First-principles data

[WC] InAl3As2Sb2 (P3m1), Sn_As (next to 4 Al), 1 of 8 replaced: calculated energy of the lowest unoccupied state relative to the highest occupied state = 0.000 eV
[PBEsol] SnHg3Mg4S6Te2 (I4mm): N(E) within ~0.4 eV of EF = 0.159 states/eV per atom, formation energy referenced to the P4mm phases of Hg2Mg2S3Te and Sn2Mg2S3Te = 18.16 meV per atom
[PET-OMat-S (machine-learned potential)] RbSc5Te7Se (Cm): bulk modulus B = 30 GPa
[LDA] LuSBr (Pmmn), Se substituting for S, 1 in 8 (remark: doubtful: it includes the strain energy of another functional's geometry): substitution energy = 0.67 eV
[MS-B86bl] Zr3NbC4 (Cmmm), neutral H interstitial, 32-atom cell, from the pure elements (remark: doubtful: it includes the strain energy of another functional's geometry): formation energy E_f = 1.23 eV
[HSE06] RuAgSn4 (Fmmm), neutral Ag-on-Ru antisite, 24-atom cell, from the pure elements (remark: doubtful: it includes the strain energy of another functional's geometry): formation energy E_f = 1.50 eV
[OFR2] TaCo2 (Fd-3m): N(E) within ~0.4 eV of EF = 1.353 states/eV per atom, degree of spin polarisation around EF = -14.39 %, maximum local spin moment = 0.356 μB
[r²SCAN+rVV10] In5Al2As4Sb3 (Cm), Ga_Al (next to 3 As and 1 Sb), 1 of 6 replaced (remark: doubtful: it includes the strain energy of another functional's geometry): substitution energy = 0.31 eV
[r²SCAN+SOC] barium thioaluminate(100) surface (P4/nbm), film thickness 7.7 Å: ionization potential (IP) = 6.57 eV
[TASK] Sb2SSe2 (R3m): effective mass of electrons = 0.24 m0
[r2SCAN] InCoF6 (R-3), Pb_In, 1 of 4 replaced (remark: doubtful: the run may have ended in a false, metastable or unconverged electronic or spin state): substitution energy = 1.52 eV
[GAM] RhCu5Al6 (Cmmm), (010) surface, 18.9 Å film: vacuum work function = 4.56 eV
[HSE06] Ni2GaSi (P4/mmm), (110) surface, 5.9 Å film: N(E) within ~0.2 eV of EF = 0.312 states/eV per atom
[HSE06] ordered Sn0.125Si0.375Ge0.5 (Fmm2): calculated max. energy gap near EF = 1.007 eV, calculated energy of the lowest unoccupied state relative to the highest occupied state = 1.007 eV
[HISS] Ca2Pt4CuSi3 (P-4m2), Ca_Si^{×} (4-fold site), simulation box of 30 atoms: N(E) within ~0.4 eV of EF = 0.328 states/eV per atom
[rev-vdW-DF2] Hf3Si2 (P4/mbm): N(E) within ~0.4 eV of EF = 0.638 states/eV per atom
[r2SCAN] Ta2WAlC2 (P3m1): unit cell dimension a = 3.075 Å, lattice constant c = 18.98 Å
[PBEsol+SOC] MnFe5PdNi3 (P4mm): N(E) within ~0.4 eV of EF = 1.000 states/eV per atom, maximum local spin moment = 2.973 μB, largest orbital moment magnitude on any atom = 0.061 μB
[HSE06] MgPbSn2Te4 (P2/m), Bi substituting for Pb, 1 in 4 (remark: doubtful): total magnetization of the cell = 1 μB, maximum local spin moment = 0.278 μB
[PBEsol] Bi3SbTe2(010) surface (C2/c), film thickness 13.9 Å: mean NN distance = 3.010 Å, slab thickness between the outermost nuclei = 11.88 Å, minimum interatomic distance = 2.941 Å
[HSE06] Ca2SnTe3 (Immm): calculated band-gap energy = 1.57 eV
[rSCAN] Y2Pd12BiSb (I4/mmm): N(E) within ~0.4 eV of EF = 0.422 states/eV per atom
[PBEsol] Y2RhPd (Fm-3m), (110) surface, 4.8 Å film: surface energy per unit area = 1.12 J/m^2
[PBEsol] double perovskite Ca2FeMoO6: N(E) within ~0.4 eV of EF = 0.249 states/eV per atom, degree of spin polarisation around EF = -88.56 %, maximum local spin moment = 3.549 μB [lab value: ordered moment = 4 μB (for Fe, neutron diffraction)]